{"compound": "Cs2K4I5Br", "space_group": "Amm2", "method": "HISS+SOC", "computed smallest direct gap [eV]": 4.835, "hole mass (harmonic mean over directions) [m_e]": 1.016}
{"compound": "Si3GeC2", "space_group": "Cmc21", "system": "-0.5% uniaxial strain along [100]", "method": "HSE", "computed band gap [eV]": 1.92}
{"compound": "Al5N2P2As", "space_group": "I-4m2", "method": "GGA-PBEsol", "energy of formation [eV per atom]": -0.64}
{"compound": "L12 MnPt3", "space_group": "Pm-3m", "method": "BLYP", "computed band gap [eV]": 0.00}
{"compound": "Zr2Si (dizirconium silicide)", "space_group": "I4/mcm", "system": "+2.4% uniaxial strain along [110]", "method": "r²SCAN", "lattice constant a [Å]": 6.694, "lattice constant c [Å]": 5.265, "density [g/cm³]": 5.929, "mean distance to the nearest neighbour [Å]": 2.775, "shortest distance from Zr to its first shell of neighbours [Å]": 2.825, "longest distance from Zr to its first shell of neighbours [Å]": 3.618, "measured": "unstrained Zr2Si (C16, I4/mcm): density = 6 g/cm³; unstrained Zr2Si (tetragonal, I4/mcm): a = 6.612 Å"}
{"compound": "AgBC4N4", "space_group": "P-43m", "system": "at 6 GPa", "method": "r²SCAN", "remark": "doubtful", "hole mass (harmonic mean over directions) [m_e]": 3.192}
{"compound": "IrAl2 intermetallic", "space_group": "Fm-3m", "system": "+2% uniaxial strain along [111], other dimensions held", "method": "r²SCAN", "mean distance to the nearest neighbour [Å]": 2.545, "shortest distance from Al to its first shell of neighbours [Å]": 2.545, "longest distance from Al to its first shell of neighbours [Å]": 2.566}
{"compound": "Y2Zn17", "space_group": "R-3m", "method": "r²SCAN", "reflectance at 589 nm [%]": 59.03, "refractive index at 589 nm": 3.998, "extinction coefficient at 589 nm": 3.749, "refractive index at 193 nm": 0.488, "extinction coefficient at 193 nm": 2.181}
{"compound": "rocksalt scandium monophosphide", "space_group": "Fm-3m", "method": "GGA-PBEsol", "volume [Å³ per atom]": 18.1, "measured": "volume = 18.74 Å³/atom (diffraction)"}
{"compound": "AgAlSe2 (silver aluminium diselenide)", "space_group": "P-4m2", "method": "PET-OMat-S (machine-learned potential)", "energy relative to the I-42d order [meV/atom]": 31.66}
{"compound": "HfVSn2S8 (hafnium vanadium tin sulfide)", "space_group": "P3m1", "system": "+1% biaxial strain in the (0001) plane", "method": "LDA", "density of states within about 0.4 eV of the Fermi level [states/eV per atom]": 0.268, "spin polarisation near the Fermi level [%]": 73.55, "largest spin moment on one atom [μB]": 1.134}
{"compound": "MoGeO4", "space_group": "Pmmm", "method": "r²SCAN", "volume [Å³ per atom]": 10.4}